Within PBE+U, CaCr3Ti4O12 (Im-3) is found to have a magnetic moment of 0.6 μ_B/atom.
Within GGA-PBE, clinopyroxene NaTiSi₂O₆ ([100] axis strained uniaxially by +0.75%) is found to have a magnetic moment of 0.1 μ_B/atom.
Mo₃MnN₄ (P2/m) was studied in LAK (remark: doubtful), where its magnetic moment equals 0.3 μ_B/atom.
RuFeAl2 (P4/mmm) (at 6 GPa) was studied in GGA-PBEsol (remark: doubtful), where its magnetic moment equals 0.2 μ_B/atom.
Within rSCAN, MgMnSc₂ (Pmm2) (at 8 GPa) is found to have a magnetic moment of 0.5 μ_B/atom.
Within r²SCAN, MnAu₂ (I4/mmm) is found to have a magnetic moment of 1.4 μ_B/atom. Measurements on it find a saturation moment per atom of 1.16 μB (in a saturating field, field-induced ferromagnetic state, above 20 kOe).
Within GGA-PBE, hcp cobalt metal (P6₃/mmc) (under uniaxial strain of +2% in the [0001] direction, other dimensions fixed) is found to have a magnetic moment of 1.6 μ_B/atom. Experiment gives unstrained Co (P63/mmc) a saturation moment per atom of 1.72 μB (single crystal, Magnetization curves down to 2.4 K).
Within mBJ, Fe3GaO6 (R3) (+1% biaxial strain in the (0001) plane) is found to have a magnetic moment of 0.5 μ_B/atom.
Within GGA-PBE, Fe (elemental iron) (I4/mmm) (ε_biax = +1.6% in the (001) plane) is found to have a magnetic moment of 0.0 μ_B/atom. Experimentally, Fe (bct, I4/mmm) has a saturation moment per atom of 2.2 μB (40 K, 0.8 nm film on MgO(001), Au capped, polarised neutron reflection).
Within GGA-PBE, PrVO₂S (P4/mmm) is found to have a magnetic moment of 0.7 μ_B/atom.
Within r²SCAN, L11 NiCu (R3̄m) is found to have a magnetic moment of 0.2 μ_B/atom.
PdCo5 (P-6m2) was studied in GGA-PBE, where its magnetic moment equals 1.4 μ_B/atom.
MoVS₄ (P6̄m2) was studied in DFT-LDA, where its magnetic moment equals 0.0 μ_B/atom.
MnPd₃ (Pm3̄m) was studied in r2SCAN+rVV10, where its magnetic moment equals 1.2 μ_B/atom.
Within r²SCAN, Zr2Fe3Ga (P63/mmc) (+2.4% biaxial strain in the (10-10) plane) is found to have a magnetic moment of 0.7 μ_B/atom.
Within PW91, manganese aluminium boride MAB phase is found to have a magnetic moment of 0.1 μ_B/atom.